Calculated properties

Crystal  Symmetry  Theory  Result  measured
MgS2Zn  Cm  mBJ  mh* (harmonic average over directions) 0.813 m₀  -
columbium  -  LAK  volume 19.0 Å3/atom  volume = 18.56 Å³/atom (diffraction)